DFT results

rhombohedral CrAs2Se6 in #146 (+2.4% (0001) biaxial strain, out-of-plane dimension fixed) was studied in HSE06, where its largest on-site spin moment equals 3.010 μ_B. Within r2SCAN, orthorhombic Pt6TaHf2Sc3 in #65 is found to have a cell volume per atom of 17.8 A^3/atom. Within HSE06+D3, triclinic C20H13Br2Sb in #2 (remark: doubtful) is found to have an average electron effective mass of 4.08 m0. hexagonal InYCO in #186 was studied in PBEsol (remark: doubtful), where its mean high-frequency relative permittivity equals 8.361 and its directionally averaged long-wavelength refractive index equals 2.892. Within B3PW91, Hf4ZrS10 in C2/m (+3% shear strain between [010] and [001]) is found to have a calculated band gap of 2.11 eV. Within r2SCAN, Sr2SnH8 in C2/m (+1% biaxial strain in the (001) plane) is found to have a cell volume per atom of 14.9 A^3/atom. Within rSCAN, cubic Pd2LaSb in #225 is found to have a mean density of states in a window of roughly ±0.2 eV centred on E_F of 0.318 states/eV per atom and a mean magnitude of the group velocity on the Fermi surface of 5.303 10⁵ m/s. Within r²SCAN+SOC, hexagonal MoN (molybdenum mononitride) in #194 (+2.4% axial strain in the [1-100] direction) is found to have a calculated band gap of 0.00 eV. Experimentally, unstrained MoN (P63mc) has a band gap of 0 eV (a metal, no gap). Au2CuSn4 in C2/m (at 1 GPa) was studied in LDA, where its mean density of states in a window of roughly ±0.2 eV centred on E_F equals 0.322 states/eV per atom. CsHgN3O6 in R3 (-3% biaxial strain in the (0001) plane) was studied in PBEsol (remark: doubtful: two programs disagree under PBEsol), where its average electron effective mass equals 0.40 m0. Within HSE06, orthorhombic InFe2Y2 in #65 (+0.8% (010) biaxial strain) is found to have a mean density of states in a window of roughly ±0.2 eV centred on E_F of 0.522 states/eV per atom, a strain-induced change in total energy of 1.358 meV/atom and a mean in-plane stress σ_∥ (positive = tensile) of 1.177 GPa. Within r2SCAN, tetragonal Rb2TeCl4Br2 in #139 (+1.6% axial strain along [110] at fixed cross-section) is found to have an average electron effective mass of 0.54 m0. tetragonal IrFe6Hf in #123 was studied in SevenNet-0 (machine-learned potential) (remark: doubtful: it relaxed to a cell whose proportions differ from the given one's by over 8%), where its cell volume per atom equals 13.0 A^3/atom. Within r²SCAN+D3(BJ)-ATM, monoclinic Ga4Se3S in #8 (ordered Cm structure with 50% unlike-atom pairs) is found to have a heat of formation of -0.72 eV per atom. Sc2As2Se3Te3 in Pm (at 4 GPa) was studied in evGW0@r²SCAN, where its calculated smallest direct gap equals 0.616 eV. tetragonal Fe2ThSi2 in #139 (-2.4% axial strain in the [100] direction) was studied in PBEsol, where its mean density of states in a window of roughly ±0.2 eV centred on E_F equals 0.649 states/eV per atom, its strain-induced change in total energy equals 5.126 meV/atom and its applied uniaxial stress (σ > 0 for tension) equals -4.488 GPa. SrLaO4 in Cm was studied in PBEsol, where its cell volume per atom equals 15.7 A^3/atom. tetragonal Ru8Ge in #139 was studied in PBEsol+DMFT, where its largest persistent d-electron local moment in the paramagnet equals 0.116 μ_B, its largest instantaneous d-electron local moment equals 1.586 μ_B and its quasiparticle mass renormalisation equals 1.209. orthorhombic Ir2Pd3RuSi3 in #38 was studied in r2SCAN, where its cell length a equals 3.722 Å, its b-axis lattice constant equals 10.94 Å, its lattice parameter c equals 6.225 Å, its ρ_calc equals 11.65 g/cm³ and its mean nearest-neighbour (NN) spacing equals 2.406 Å. Within r2SCAN, TiPtNi2Si4 in Pm is found to have a cell volume per atom of 13.8 A^3/atom. monoclinic Mn5Li7O12 in #10 (-3% (100) biaxial strain) was studied in optB86b-vdW, where its net magnetic moment μ equals 0.50 μ_B/atom. tetragonal NbYSrBaO6 in #82 was studied in HSE06 (remark: doubtful: two programs disagree under PBEsol), where its hole effective mass (harmonic mean over directions) equals 2.832 m0. Within vdW-DF3-opt2, Ag3Sn2 in C2/m is found to have a mean density of states in a window of roughly ±0.2 eV centred on E_F of 0.336 states/eV per atom. Within PET-MAD-S 1.6 (machine-learned potential), monoclinic Al5N2As2Sb in #8 is found to have a cell volume per atom of 17.3 A^3/atom. Within PET-OMat-S (machine-learned potential), LaTlSeTe in R3m is found to have a wavenumber of the lowest-lying optical phonon at the Brillouin zone centre (negative if imaginary) of 39.21 cm⁻¹. monoclinic Al9Ag2Cu4 in #12 (+1.5% axial strain in the [010] direction) was studied in r2SCAN, where its cell volume per atom equals 14.7 A^3/atom. Ag3BiSe4 in I-42m was studied in vdW-DF-cx, where its cell volume per atom equals 28.1 A^3/atom. Within r2SCAN, tetragonal Mg2Pb2SSe3 in #99 (-1.5% (110) biaxial strain) is found to have a cell volume per atom of 24.2 A^3/atom. Within GFN1-xTB (tight binding), monoclinic Al3Ga4As7 in #5 (ordered C2 structure with 62% unlike-atom pairs) is found to have a polycrystalline shear modulus in the Voigt-Reuss-Hill approximation of 29.00 GPa, a Young's modulus E in the Hill approximation of 75.10 GPa, a polycrystalline Poisson's ratio ν (Hill average) of 0.295, a H_V (empirical estimate) of 4.379 GPa, a longitudinal sound speed in the polycrystalline material of 4.673 km/s and a polycrystalline transverse sound velocity of 2.520 km/s. Within PET-OMat-S (machine-learned potential), orthorhombic Zr2HfN in #71 (+1.5% (001) biaxial strain) is found to have a strain-induced change in total energy of 7.672 meV/atom and a mean in-plane stress σ_∥ (positive = tensile) of 4.425 GPa. Föppl-structure dilithium peroxide was studied in AM05, where its average electron effective mass equals 0.91 m0. Within r2SCAN, tetragonal SnHgCuAgTe4 in #82 (+1.5% axial strain in the [100] direction) is found to have a lattice parameter c of 12.42 Å, a ρ_calc of 6.467 g/cm³, a mean nearest-neighbour (NN) spacing of 2.665 Å, a minimum first-shell coordination distance d_min of Hg of 2.871 Å, a longest center-to-vertex distance in the Hg coordination polyhedron of 2.872 Å and an average transverse strain of -0.594 %.